Ca3 O5 Ti1 (space group C2/m), without spin polarization; r²SCAN; volume per atom: 14 A^3/atom
O3 Si1 Zn1 (space group Cm); r²SCAN; volume per atom: 14 A^3/atom; vs expt.: O3 Si1 Zn1 (C2/c): volume 11.05 Å³/atom (diffraction)